{"formula": "UNb3B6", "sg": "Amm2", "xc": "GGA-PBE", "computed E_g [eV]": 0.00}
{"formula": "Rb8Mn4F19", "sg": "P4mm", "xc": "r²SCAN+U", "heat of formation [eV atom⁻¹]": -2.97}
{"formula": "Na5FeO3 (sodium iron oxide)", "sg": "Cmc21", "xc": "r²SCAN", "magnetic moment [μB per atom]": 0.00}
{"formula": "hexagonal CoO", "xc": "r²SCAN linear response", "paramagnetic Curie temperature θ_p from linear-response theory [K]": -372, "lab value": "CoO (MgO type, Fm-3m): Curie-Weiss temperature -330 K"}
{"formula": "V2ZnC MAX phase", "xc": "r²SCAN", "magnetic moment [μB per atom]": 0.00}
{"formula": "trigonal K2SiH6", "xc": "HSE06", "computed direct band gap [eV]": 3.08}
{"formula": "ScInTe2 (scandium indium telluride)", "sg": "R-3m", "xc": "r²SCAN+rVV10", "volumetric mass density [g/cm3]": 5.72, "energy relative to competing phases [meV per atom]": 21, "crystal binding energy relative to isolated atoms [eV atom⁻¹]": 3.96, "electronic DOS g(E_F) [per eV per atom]": 0.13}
{"formula": "K3Fe2O8", "sg": "R-3m", "xc": "r²SCAN", "largest atomic magnetic moment [μ_B]": 1.01, "volume magnetization μ_0M [T]": 0.18, "absolute value of the spin polarization at E_F [%]": 100, "ferromagnetic stabilization energy relative to the lowest competing magnetic order [meV per magnetic atom]": 6}
{"formula": "KBePO4", "sg": "P63", "xc": "r²SCAN", "volume [Å3/atom]": 12.3, "lab value": "KBePO4 (Pna21): volume 12.51 Å³/atom (diffraction)"}
{"formula": "SrMnHf2O6 (strontium manganese hafnium oxide)", "sg": "R3", "xc": "r²SCAN+U", "volume [Å3/atom]": 13.0}
{"formula": "Cr3ReN (chromium rhenium nitride)", "sg": "P4/mmm", "xc": "r²SCAN", "magnetic moment [μB per atom]": 0.32}
{"formula": "Y3Si2C2", "sg": "Cmmm", "xc": "GGA-PBE", "heat of formation [eV atom⁻¹]": -0.54}
{"formula": "AgAuF8 (silver gold fluoride)", "sg": "C2/c", "xc": "GGA-PBE", "volume [Å3/atom]": 16.3}
{"formula": "NaCrBrCl2", "sg": "Cc", "xc": "r²SCAN+rVV10", "volumetric mass density [g/cm3]": 3.26, "energy relative to competing phases [meV per atom]": 42, "crystal binding energy relative to isolated atoms [eV atom⁻¹]": 3.34, "electronic DOS g(E_F) [per eV per atom]": 0.19}
{"formula": "Bi3O3(OH)S", "sg": "Cmc21", "xc": "r²SCAN+rVV10", "volumetric mass density [g/cm3]": 8.79, "energy relative to competing phases [meV per atom]": 0, "crystal binding energy relative to isolated atoms [eV atom⁻¹]": 3.89}
{"formula": "CdBr2 (cadmium bromide)", "sg": "Pnnm", "xc": "r²SCAN", "volumetric mass density [g/cm3]": 5.12, "energy relative to competing phases [meV per atom]": 47, "crystal binding energy relative to isolated atoms [eV atom⁻¹]": 2.26, "lab value": "CdBr2 (C19, R-3m): density 5.192 g/cm³; CdBr2 (R-3m): cohesive energy 2.25 eV per atom (heats of formation)"}